First-principles data

GeC₃O₈ [C2], +4.5% (001) biaxial strain, out-of-plane dimension fixed
functional: PBEsol
theoretical bandgap energy: 3.84 eV

BiSb [P6₃/mmc]
functional: WC
theoretical bandgap energy: 0.00 eV

Tl₄Ga₄S₃Se₅ [P3m1]
functional: LDA
theoretical bandgap energy: 0.00 eV

YNbO₄ [P2₁]
functional: HSE06@PBE
theoretical bandgap energy: 4.70 eV
measured: YNbO4 (C2/c): optical gap = 4.4 eV (at an unstated temperature, from Tauc plots of transmittance, on a single crystal)

Pb₃SeTe₂ [P-3m1], at a pressure of 1 GPa
functional: HSE06@PBE
theoretical bandgap energy: 0.92 eV

W3MoO12 [Pmm2]
functional: HSE06@PBE
theoretical bandgap energy: 1.97 eV

SiGe [P-3m1], +4.5% (0001) biaxial strain, out-of-plane dimension fixed
functional: LAK
theoretical bandgap energy: 0.23 eV
measured: Si0.5Ge0.5 (alloy, amorphous): optical gap = 1.45 eV (film, hydrogenated a-Si,Ge:H, about 50 at.% Ge, glow discharge, Tauc plot)

Cs₂FBr [P4/mbm]
functional: HSE06@PBE
theoretical bandgap energy: 5.26 eV

GeSi7 [P-43m], -2% uniaxial strain along [111]
functional: HSE06@PBE
theoretical bandgap energy: 0.76 eV

zinc blende SnC, at a pressure of 12 GPa
functional: HSE06
theoretical bandgap energy: 1.98 eV

SnSiO4 [P2], +2% uniaxial strain along [010], other dimensions held
functional: HSE06@PBE
theoretical bandgap energy: 4.05 eV

AlBN₂ [Pmm2]
functional: PBE0@PBE
theoretical bandgap energy: 4.38 eV

In₂GaPAs₂ [Cm], -1% isotropic strain within the (001) plane
functional: HSE06+D4
theoretical bandgap energy: 1.03 eV

AgCl [F-43m]
functional: PBEsol
theoretical bandgap energy: 1.23 eV
measured: AgCl (Fm-3m): band gap = 3.2 eV (298 K)

AuTlTe₂ [I-4m2]
functional: PBEsol
theoretical bandgap energy: 0.00 eV

Zr₄CAs₄ [I4/mmm], at a pressure of 2 GPa
functional: PBEsol
theoretical bandgap energy: 0.00 eV

Mg₃SSe₂ [P3m1], -1.5% strain along the [11-20] axis, no transverse cell relaxation
functional: GW (G0W0 from PBE)
theoretical bandgap energy: 3.89 eV

AlB₇N₈ [Imm2]
functional: r2SCAN
theoretical bandgap energy: 3.41 eV

Ag3In4 [I4/mmm], +3% biaxial strain in the (001) plane
functional: PBE+D3(BJ)
theoretical bandgap energy: 0.00 eV

TaNbO₅ [Pm], at a pressure of 1.5 GPa
functional: HSE06@PBE
theoretical bandgap energy: 3.68 eV

ScZn2 [P6/mmm], at 3 GPa
functional: r2SCAN
theoretical bandgap energy: 0.00 eV

Ta3Nb2C5 [R-3m], +2% uniaxial strain along [11-20], other dimensions held
functional: PBEsol
theoretical bandgap energy: 0.00 eV

CuAu-I ordered InGaAs2 [P-4m2], +3% uniaxial strain along [110], other dimensions held
functional: HSE06
remark: doubtful: the step to a band edge, which was taken from another method's bands, may not hold here
theoretical bandgap energy: 0.00 eV
measured: Ga0.5In0.5As (alloy): band gap = 0.8 eV (polycrystal, 100 K, direct, n = 5e16 to 2.5e18 cm-3, photoconductivity)

RuSi [F-43m]
functional: HSE06
remark: doubtful: the step to a band edge, which was taken from another method's bands, may not hold here
theoretical bandgap energy: 0.56 eV
measured: RuSi (P213): band gap = 0.31 eV (activated resistivity)